ZrS (zirconium sulfide) (P6_3/mmc) by PBEsol (remark: doubtful) -> mean Fermi velocity ⟨v_F⟩ 3.614 10⁵ m/s
ordered Sn0.5Ge0.5O2 (Cmmm), +0.8% uniaxial strain along [100] by PBE -> distance from Sn to its farthest first-shell neighbor 2.112 angstrom, average Poisson strain -0.127 %
cubic Ag2O (Pn-3m) by MACE-MPA-0 (machine-learned potential) -> volume per atom 18.8 Å³/atom [experiment: volume 17.50 Å³/atom (diffraction)]
rutile GeO2, +1.5% uniaxial strain along [110] by PET-OMat-S (machine-learned potential) (remark: without LO-TO splitting) -> top zone-centre optical mode 767 cm⁻¹ [experiment: unstrained GeO2 (rutile, P42/mnm): highest zone-centre phonon 870 cm⁻¹ (single crystal, nonpolarized backscattering Raman)]
SrZrO3 (Pm-3m), on the lattice of SrRuO3 by WC -> computed E_gap 3.46 eV
ordered Ga0.5Al0.5Sb (Cm), +6.75% shear strain between [100] and [010] by HSE06@PBE -> computed E_gap 0.82 eV
ScGaB2N4 (Amm2), -0.5% uniaxial strain along [010] by PBEsol -> computed E_gap 1.89 eV
CdZnO2 (R3m), +2% uniaxial strain along [0001] by B3LYP -> computed E_gap 1.66 eV
NbTi3Si3Ge (Pm), -1% uniaxial strain along [100] by PBEsol -> DOS within ~0.2 eV of E_F 0.580 states/eV per atom, strain energy E_s 0.605 meV per atom, uniaxial normal stress (compression negative) -1.325 GPa
Fe3Co3Mg2C2 (iron cobalt magnesium carbide) (P4mm) by LDA -> DOS within ~0.2 eV of E_F 0.812 states/eV per atom, spin polarization ratio near the Fermi energy -60.27 %, largest single-site spin moment (m_max) 1.355 μB
WReSe4 (tungsten rhenium selenide) (P-6m2), at 1 GPa by rVV10 -> computed E_gap 0.00 eV
Ga2AlP3 (gallium aluminum phosphide) (Cm) by WC -> volume per atom 20.6 Å³/atom